Simulation summary

In2Ga3Sb5 (I-4m2), (100) surface, 8.9 Å film by SOGGA -> IP 4.43 eV
IrMn3 (Pm-3m), (111) facet, film 6.2 angstroms in thickness by HSE06 (remark: doubtful: it includes the strain energy of another functional's geometry) -> surface energy σ 1.51 J/m²
Al4Cr2Zr (I4/mmm), V_Cr⁰, 28 atoms per supercell by r²SCAN (remark: doubtful) -> average outward movement of the atoms coordinating the defect site -0.022 Å, greatest distance moved by any host atom 0.079 Å
Al6Cu3Co (P3m1), (11-20) facet, film 8.1 angstroms in thickness by HISS (remark: doubtful: it includes the strain energy of another functional's geometry) -> surface energy σ 1.48 J/m²
Al2CoTa (P4/mmm), (110) facet, film 10.0 angstroms in thickness by PBEsol -> calculated energy band gap 0.00 eV
Cr5Mn (C2/m), (110) surface, 10.6 Å film by HISS -> work function 3.67 eV
chalcopyrite CdGeAs2 by LDA (remark: doubtful: the k-points may have missed a band edge, or a crossing of bands) -> calculated width of the largest electronic gap close to EF 0.246 eV, calculated energy separation between the highest filled and lowest empty states 0.246 eV [measured: band gap = 0.57 eV]
Pt8Te (I4/mmm), V_Pt⁰ (next to 11 Pt and 1 Te), 27 atoms per supercell by r2SCAN+SOC -> N(E) within ~0.4 eV of EF 0.910 states/eV per atom
In4PtMg (I4/mcm), Ni_Pt, 1-in-4 replacement by r²SCAN -> substitutional energy 1.52 eV
MgZn7S4Se4 (P3m1) by HSE06 -> E_form -0.99 eV atom⁻¹
Mo4Ti3HfC8 (P-1) by r²SCAN -> lattice parameter a 5.336 Å, cell parameter along the b axis 5.387 Å, unit-cell parameter c 6.167 Å
NiMg2SO3 (Amm2) by r²SCAN -> E_form -1.91 eV atom⁻¹
LaFBrI (R3m), Cl_I, 1-in-7 replacement by PBE0 -> calculated width of the largest electronic gap close to EF 4.970 eV, calculated energy separation between the highest filled and lowest empty states 4.970 eV
NiAs-type SnIr by WC -> N(E) within ~0.2 eV of EF 0.394 states/eV per atom, average vF 7.931 10⁵ m/s
α-PbO2, (010) facet, film 8.9 angstroms in thickness by MACE-MPA-0 (machine-learned potential) -> surface energy σ 0.82 J/m²
NiNb3 (Pm-3n), Cu_Ni, 1-in-8 replacement by r2SCAN+rVV10 -> N(E) within ~0.4 eV of EF 1.086 states/eV per atom
Mo2S2SeTe (R3m), neutral Mo-on-S antisite (site 2 of 2), 24-atom cell by r2SCAN+rVV10 -> average outward movement of the atoms coordinating the defect site -0.108 Å, greatest distance moved by any host atom 0.134 Å
TaTlF6 (Fm-3m) by DSH -> calculated width of the largest electronic gap close to EF 9.109 eV, calculated energy separation between the highest filled and lowest empty states 9.109 eV
Ti2FePt2CuAl2 (P-4m2) by r²SCAN -> lattice parameter a 4.299 Å, unit-cell parameter c 6.121 Å
Pt3SrSi2 (P6/mmm), Sn_Si, 1-in-12 replacement by PBEsol -> N(E) within ~0.4 eV of EF 0.480 states/eV per atom
RuMoNb2 (P4/mmm), V_Nb⁰, relative to the pure elements, supercell of 32 atoms by PET-OMAD-S (machine-learned potential) -> defect formation energy 3.25 eV
Ti2AlN (P63/mmc), Bi substituting for Ti, 1 in 16 by r2SCAN+SOC -> N(E) within ~0.4 eV of EF 0.442 states/eV per atom
Co2ScBSi (I4mm), (100) facet, film 7.2 angstroms in thickness by GAM (remark: doubtful: it includes the strain energy of another functional's geometry) -> surface energy σ 2.61 J/m²
Mn3WTi2 (P4/mmm), Fe_Mn (8-fold site), 16.7% Fe doping by MS0 (remark: doubtful: the average over energy may be far from the value at the Fermi level itself, and can even change the other way) -> N(E) within ~0.4 eV of EF 0.358 states/eV per atom
In3TiZr4 (I4/mmm), (100) facet, film 6.5 angstroms in thickness by HSE06 -> work function 3.81 eV
Pd8MnV2 (C2/m) by LDA -> total magnetic moment per atom 0.50 μB/atom
ZrAuInSn (Pmmm) by HSE06 -> N(E) within ~0.4 eV of EF 0.339 states/eV per atom
OsCs3O4 (I4/mmm), V_Cs⁰ (8-fold site), 32 atoms per supercell by r²SCAN -> average outward movement of the atoms coordinating the defect site 0.176 Å, greatest distance moved by any host atom 0.233 Å
Ir5W4Ta (P4/mmm), (110) facet, film 5.9 angstroms in thickness by r2SCAN+rVV10 -> surface energy σ 4.00 J/m²
Cr2W (P63/mmc), (10-10) facet, film 4.1 angstroms in thickness by r2SCAN+rVV10 -> calculated energy band gap 0.00 eV
ordered Mg0.625Zn0.375 (P63/mcm), H_i⁰, relative to the pure elements, supercell of 32 atoms by LDA (remark: doubtful: it includes the strain energy of another functional's geometry) -> defect formation energy 0.38 eV
Cs2Ba3Cu2Sb2S10 (P-1) by HSE06 -> calculated width of the largest electronic gap close to EF 2.545 eV, calculated energy separation between the highest filled and lowest empty states 2.545 eV